We ran PBE0@PBE on SnPtS2Se2 (P3m1, No. 156) and found that its calculated band gap is 1.24 eV.
We ran GW (G0W0 from PBE) on ordered Hf0.5Zr0.5O2 (P-4m2, No. 115) (-1% isotropic strain within the (001) plane) and found that its calculated band gap is 6.00 eV.
We ran AM05 on LaLuO3 (P3m1, No. 156) and found that its calculated band gap is 4.08 eV. As measured, LaLuO3 (perovskite, Pnma) has an optical gap of 5.6 eV.
When AlNbO4 (P-4m2, No. 115) (under 5 GPa pressure) is calculated with PBE, the calculated band gap is 2.24 eV.
When ZnY2SnS6 (P-6m2, No. 187) is calculated with PBE, the calculated band gap is 0.00 eV.
When β-Ag2Te (P21/c) (+3% shear strain between [010] and [100]) is calculated with r2SCAN+D3(BJ), the calculated band gap is 0.00 eV. Experimentally, unstrained Ag2Te (P21/c) has a band gap of 0.06 eV (bulk).
When SnGeSeTe (P4mm) is calculated with PBE0 (remark: doubtful: the step to a band edge, which was taken from another method's bands, may not hold here), the calculated band gap is 0.91 eV.
When Li2PbMgP2O8 (P-3, No. 147) (+0.8% strain applied along the [11-20] axis) is calculated with HSE06@PBE, the calculated band gap is 6.42 eV.
When monoclinic InSe is calculated with r2SCAN+rVV10, the calculated band gap is 1.29 eV. In experiments on InSe (phase not stated), the band gap is 1.2 eV.
We ran LDA on SnGeTi2O8 (P3) (at 3 GPa) and found that its calculated band gap is 3.49 eV.
When HfTaTiVSi8 (Cm) is calculated with PBEsol, the calculated band gap is 0.00 eV.
We ran PBE0@PBE on Ge3Si3N8 (C2) (+2% biaxial strain in the (010) plane) and found that its calculated band gap is 4.97 eV.
We ran PBE on PdSi (Pm-3m, No. 221) and found that its calculated band gap is 0.00 eV. When PdSi (B31, Pnma) is measured, the band gap is 0 eV (a metal, no gap).
We ran PBE on wurtzite CuI (P63mc, No. 186) and found that its calculated band gap is 1.16 eV. Experimentally, CuI (F-43m) has a band gap of 2.95 eV.
When theta-Al2O3 (C2/m, No. 12) (+1% isotropic strain within the (001) plane) is calculated with HSE06@PBE, the calculated band gap is 6.16 eV. In the lab, unstrained Al2O3 (θ, C2/m) shows a band gap of 7.4 eV.
When Ti3Sn (Pm-3m, No. 221) (+1.5% strain applied along the [001] axis) is calculated with SCAN, the calculated band gap is 0.00 eV.
We ran GW (G0W0 from PBE) on orthorhombic FeSe2 (-1% isotropic strain within the (010) plane) and found that its calculated band gap is 0.60 eV. When unstrained FeSe2 (Pnnm) is measured, the band gap is 0.9 eV.
We ran GFN1-xTB (tight binding) on TiSi5C6 (P3m1, No. 156) (-1% strain applied along the [11-20] axis) and found that its calculated band gap is 0.39 eV.
We ran HSE06+D3(BJ) on CdHgZnSe3 (P3m1, No. 156) and found that its calculated band gap is 0.78 eV.
When InB3N2P2 (Cm) (on the lattice of GaB3N2P2) is calculated with r2SCAN+rVV10 (remark: doubtful: so small a gap may close between the k-points), the calculated band gap is 0.08 eV.
When AlBNAs (P-6m2) is calculated with r2SCAN+SOC, the calculated band gap is 0.79 eV.
When ScBa2BiO6 (Fm-3m, No. 225) (P4/mmm atomic arrangement with 100% mixed pairs) is calculated with r2SCAN, the calculated band gap is 2.30 eV.
We ran PBE0 on LiBiV4O12 (P-1, No. 2) (under 10 GPa pressure) and found that its calculated band gap is 3.04 eV.
When a 2D sheet of Bi2S3 (+6% uniaxial strain along the shortest lattice vector, other dimensions fixed) is calculated with HSE06@PBE, the calculated band gap is 1.27 eV.
We ran SCAN on HfZrTi2S8 (P2/m, No. 10) and found that its calculated band gap is 0.55 eV.
When PdB3P3 (Amm2, No. 38) is calculated with GFN1-xTB (tight binding), the calculated band gap is 0.00 eV.
When NiAl (P213) is calculated with SCAN, the calculated band gap is 0.00 eV. When NiAl (CsCl structure, Pm-3m) is measured, the band gap is 0 eV (metallic, no gap).
When PdAu2In3 (P3m1) (on the lattice of NiAu2In3) is calculated with PBE, the calculated band gap is 0.00 eV.
When a 2D sheet of MoSe2 is calculated with PBE+SOC, the calculated band gap is 1.47 eV.
We ran r2SCAN on Ge7Sn (Pmn21) and found that its calculated band gap is 0.00 eV. In experiments on Ge7Sn (alloy, Fd-3m), the band gap is 0.49 eV (film, 4 K, photoluminescence peak).
When CdZnW2O8 (P2, No. 3) is calculated with PBE, the calculated band gap is 2.89 eV.
When In2Pb (Fm-3m, No. 225) (with the lattice vectors of Mg2Pb) is calculated with SCAN, the calculated band gap is 0.00 eV.